1. 2H-ZnS: Stillinger-Weber (force field) average volume per atom 20 Å^3/atom [observed: volume 19.81 Å³/atom (diffraction)]
2. orthorhombic WMo2 (space group #63): PET-OMAD-S (machine-learned potential) enthalpy of formation 0.0 eV per atom
3. triclinic ordered In0.5Ga0.5As0.25Sb0.75 (space group #1): DFT-r2SCAN length of lattice vector a 4.393 Å, cell parameter along the b axis 7.644 Å, unit-cell edge length c 7.658 Å
4. orthorhombic In4AlGaP4As2 (space group #21): PET-OMat-S (machine-learned potential) average volume per atom 25 Å^3/atom
5. rhombohedral Y2Sc3N5 (space group #166), neutral vacancy on the Y sublattice, 30 atoms/cell: DFT (LDA) maximum atom-resolved spin moment 0.104 Bohr magnetons
6. rhombohedral AlB3P2As2 (space group #160): PET-OMAD-S (machine-learned potential) wavenumber of the lowest-lying optical phonon at the Brillouin zone centre (negative if imaginary) 87.16 cm-1
7. alpha-Si3N4, neutral native N interstitial, N-rich limit, 28-atom supercell: PBEsol+D3 ΔE_f 4.3 eV
8. monoclinic ordered Ta0.5Nb0.5P (space group #8): DFT-PBE length of lattice vector a 11.89 Å, cell parameter along the b axis 3.340 Å, unit-cell edge length c 13.36 Å, conventional unit-cell parameter β 106.3 degrees
9. orthorhombic RuNi3 (0 0 1) surface (space group #59), d_slab = 8.6 Å: DFT-PBEsol electronic DOS in a window of about ±0.2 eV centered on the Fermi energy 2.083 states/eV per atom
10. 1T-SnSe2 (space group #164), two-dimensional structure, 3L: DFT (LDA) E_vac − E_VBM 6.1 eV
11. orthorhombic ordered SnS0.5Se0.5 (space group #26), two-dimensional structure, 1-layer: rev-vdW-DF2 mean nearest-neighbour (NN) spacing 2.655 Å, separation of the outermost nuclei along the surface normal 2.889 Å, length of lattice vector a 4.153 Å, cell parameter along the b axis 4.346 Å
12. orthorhombic WNb (0 1 0) surface (space group #65), d_slab = 13.7 Å: DFT-PBE mean nearest-neighbour (NN) spacing 2.757 Å, slab thickness between the outermost nuclei 11.45 Å, shortest interatomic distance d_min 2.684 Å
13. Sr4Al2TaNbO12 (space group I4/mmm): SevenNet-0 (machine-learned potential) (remark: doubtful: the cell and its end members may not have kept one structure) mixing enthalpy with respect to P4/mmm Sr2AlNbO6 and P4/mmm Sr2AlTaO6 0.241 meV/atom
14. rhombohedral ScIn2GaO6 (space group #146): DFT-PBE average volume per atom 12 Å^3/atom
15. Y2PF3 (space group Cmmm), neutral P vacancy, 24-atom cell: HSE03 calculated energy of the lowest unoccupied state relative to the highest occupied state 0.000 eV
16. B2 TiZn (1 1 0) surface, d_slab = 13.1 Å: DFT-PBEsol work function φ 4.6 eV
17. In3Sb2As (space group P21), neutral As vacancy, 24-atom cell: DFT-PBE mean outward relaxation of the nearest neighbours around the defect -0.033 Å, maximum change in position of a host atom 0.691 Å
18. NaCl-type InP, substitutional Cd on the In site, on 1 of 16 sublattice sites: DFT-r2SCAN length of lattice vector a 5.493 Å, average distance from the dopant site to its 6 nearest neighbors 2.783 Å, relative change in volume per atom -0.055 %
19. Fe3Ge (space group Pm-3m), (111) surface, 6.2 Å film: DFT-PBEsol (remark: doubtful) electronic DOS in a window of about ±0.2 eV centered on the Fermi energy 0.653 states/eV per atom, spin polarization near E_F -23.68 %
20. Na2SO4-V (0 0 1) surface, d_slab = 15.4 Å: HSE06@PBE calculated minimum vertical band gap 6.668 eV
21. rutile-type CrO2 (0 0 1) surface, d_slab = 5.8 Å: DFT (LDA) electron affinity (EA) 5.9 eV
22. LaPd2Sb2 (space group P4/nmm), neutral Sb vacancy (4-fold site), 30-atom cell, from the pure elements: AM05 (remark: doubtful: it includes the strain energy of another functional's geometry) ΔE_f 1.7 eV
23. hexagonal WSeTe (space group #186), two-dimensional structure, 1-layer: DFT (LDA) (remark: doubtful: it includes the strain energy of another functional's geometry) enthalpy of formation -0.2 eV per atom
24. tetragonal Ti4CN (1 0 0) surface (space group #119), d_slab = 8.3 Å: RPBE (remark: doubtful: it includes the strain energy of another functional's geometry) E_surf 1.6 J/m^2
25. cubic Hf4C3N (space group #221), substitutional P on the C site, on 1 of 12 sublattice sites: DFT-PBE electronic DOS in a window of about ±0.4 eV centered on the Fermi energy 0.198 states/eV per atom
26. orthorhombic ordered Mg0.5Cd0.5F2 (space group #65), substitutional O on the F site (4-fold site), 6.25% O-doped, +1.5% (010) epitaxial strain ({110} in tetragonal indexing): DFT-PBEsol total spin moment per cell 1 Bohr magnetons, maximum atom-resolved spin moment 0.821 Bohr magnetons
27. cubic Si4GeC3 (space group #215): WC (remark: doubtful) electronic DOS in a window of about ±0.4 eV centered on the Fermi energy 0.099 states/eV per atom
28. α-Ga4GeO8 (space group #12), neutral native O interstitial, 26-atom simulation cell, with respect to the elemental phases: DFT-PBEsol (remark: doubtful: it includes the strain energy of another functional's geometry) ΔE_f 1.8 eV
29. hexagonal ordered Ta0.5Nb0.5N (space group #187): DFT-PBE (remark: without LO-TO splitting) highest phonon wavenumber at q = 0 (without LO–TO splitting) 640 cm-1
30. InN (space group F-43m): AM05 (remark: doubtful) Voigt–Reuss–Hill shear modulus 48.49 GPa, Young's modulus E in the Hill approximation 128.6 GPa, elastic stiffness coefficient c11 157.3 GPa, elastic stiffness coefficient c12 106.5 GPa, elastic stiffness coefficient c44 74.60 GPa, ν_VRH 0.326
31. trigonal NiAl2 (space group #164): DFT-PBEsol length of lattice vector a 2.781 Å, unit-cell edge length c 6.053 Å, calculated density 4.614 g cm⁻³, mean nearest-neighbour (NN) spacing 2.453 Å, shortest interatomic distance d_min 2.453 Å
32. TiSiO4 (space group Imm2), (110) surface, 4.9 Å film: DFT-HSE06 calculated minimum vertical band gap 1.706 eV